Computed values

crystal, symmetry, case, method, remark, highest phonon wavenumber at q = 0 (without LO–TO splitting) [1/cm], measured
GeSnS3Te, P3m1, -, LDA, without LO-TO splitting, 342, -
PbSe₂ (lead selenide), "I4/mcm, tetragonal", "+1.5% uniaxial strain along [100], other dimensions held", r2SCAN, without LO-TO splitting, 268, -
intermetallic ZrCdGa₂, "P4/mmm, tetragonal", at 1.5 GPa, r2SCAN, without LO-TO splitting, 219, -
BaFNiP, "P4/nmm, tetragonal", -, HSE06, without LO-TO splitting, 336, -
MgCd₂ZnSe₄ (magnesium cadmium zinc selenide), "R3m, rhombohedral", -, PBEsol, without LO-TO splitting, 299, -
zinc-blende BP, -, "-2.4% uniaxial strain along [001], other dimensions held", optB88-vdW, without LO-TO splitting, 825, "unstrained BP (zinc blende, F-43m): highest zone-centre phonon 794 cm⁻¹ (300 K, Raman scattering)"
HfMoSi (hafnium molybdenum silicide), "P6̄2m, hexagonal", -, HSE06, without LO-TO splitting, 408, -
CoGe₂ (cobalt germanide), "Cmce, orthorhombic", +5.4% shear strain between [001] and [100], CHGNet 0.3.0 (machine-learned potential), without LO-TO splitting, 176, -
zinc-blende AsB, -, +1% biaxial strain in the (110) plane, r2SCAN, without LO-TO splitting, 694, "unstrained AsB (zinc blende, F-43m): highest zone-centre phonon 698 cm⁻¹ (single crystal, 294 K, Raman spectroscopy)"
K₂TlVSe₄ (potassium thallium vanadium selenide), "I4̄2m, tetragonal", -, PBEsol, without LO-TO splitting, 373, -
L12 ZnPt3, Pm-3m, -, MACE-MPA-0 (machine-learned potential), without LO-TO splitting, 174, -
tetragonal IrV, -, +3.6% shear strain between [110] and [001], MACE-MPA-0 (machine-learned potential), without LO-TO splitting, 221, -